Simulation summary

Calculations on trigonal Cd3MgCo2O6 (space group P31m, No. 157) with r2SCAN+rVV10 (remark: not the ground state) yield a density of states within about 0.4 eV of the Fermi energy of 0.352 states/eV per atom, a near-E_F spin polarization of -95.62 % and a maximum spin magnetic moment on a single atom of 2.426 Bohr magnetons.
With PBEsol, we obtain for orthorhombic TiTaW2Co12 (space group Amm2, No. 38) ((001) in-plane biaxial strain of +1.5%, no out-of-plane cell relaxation) a density of states within about 0.4 eV of the Fermi energy of 1.014 states/eV per atom and a mean in-plane normal stress in the tension-positive convention of 9.424 GPa.
Calculations on monoclinic Hf3Nb3C2N4 (space group Cm, No. 8) with revTPSS yield a density of states within about 0.4 eV of the Fermi energy of 0.334 states/eV per atom.
With PBE, we obtain for tetragonal Sr3Fe2O6 (space group I4/mmm, No. 139) a density of states within about 0.4 eV of the Fermi energy of 0.348 states/eV per atom, a near-E_F spin polarization of -53.75 % and a maximum spin magnetic moment on a single atom of 3.342 Bohr magnetons.
With PBE, we obtain for orthorhombic RuCo2NiSi8 (space group Cmmm, No. 65) a density of states within about 0.4 eV of the Fermi energy of 0.336 states/eV per atom.
Calculations on tetragonal MnCoPt (space group I4mm, No. 107) (in the unit cell of MnCoNi) with LDA yield a density of states within about 0.4 eV of the Fermi energy of 1.040 states/eV per atom and a maximum spin magnetic moment on a single atom of 1.470 Bohr magnetons.
Calculations on trigonal AlB5N5P (space group P3m1, No. 156) with GFN1-xTB (tight binding) yield a density of states within about 0.4 eV of the Fermi energy of 0.161 states/eV per atom.
With PBEsol, we obtain for monoclinic HfPtPd2Ge2 (space group P2/m, No. 10) a density of states within about 0.4 eV of the Fermi energy of 0.564 states/eV per atom.
With rSCAN, we obtain for Ti7NiSi8 (space group Pm) a density of states within about 0.4 eV of the Fermi energy of 0.550 states/eV per atom.
With r2SCAN, we obtain for monoclinic Sn6As3I2Cl (space group C2/m, No. 12) (at 1 GPa) a density of states within about 0.4 eV of the Fermi energy of 0.113 states/eV per atom.
With SCAN, we obtain for AuMnSb (space group I-4m2) a density of states within about 0.4 eV of the Fermi energy of 0.142 states/eV per atom and a maximum spin magnetic moment on a single atom of 4.287 Bohr magnetons. In experiments on AuMnSb (F-43m), the ordered moment is 4.2 μB (for Mn).
With r2SCAN+rVV10, we obtain for tetragonal Rh3PtNi2Al6 (space group P4mm, No. 99) (-2.25% biaxial strain parallel to (001)) a density of states within about 0.4 eV of the Fermi energy of 0.343 states/eV per atom, an E_strain of 5.535 meV per atom and a mean in-plane normal stress in the tension-positive convention of -3.301 GPa.
With LDA, we obtain for tetragonal pentatungsten trisilicide (-1% uniaxial deformation along [001]) a density of states within about 0.4 eV of the Fermi energy of 0.531 states/eV per atom, an E_strain of 1.359 meV per atom and a uniaxial normal stress (compression negative) of -3.616 GPa.
With r2SCAN, we obtain for trigonal Ta4Pb4C5Ge3 (space group P3m1, No. 156) a density of states within about 0.4 eV of the Fermi energy of 0.482 states/eV per atom.
With AM05, we obtain for trigonal AlNbC2 (space group P3m1, No. 156) a density of states within about 0.4 eV of the Fermi energy of 0.166 states/eV per atom.
Calculations on orthorhombic InAg3O2 (space group Cmce, No. 64) with PBE+D3(BJ) yield a density of states within about 0.4 eV of the Fermi energy of 0.119 states/eV per atom.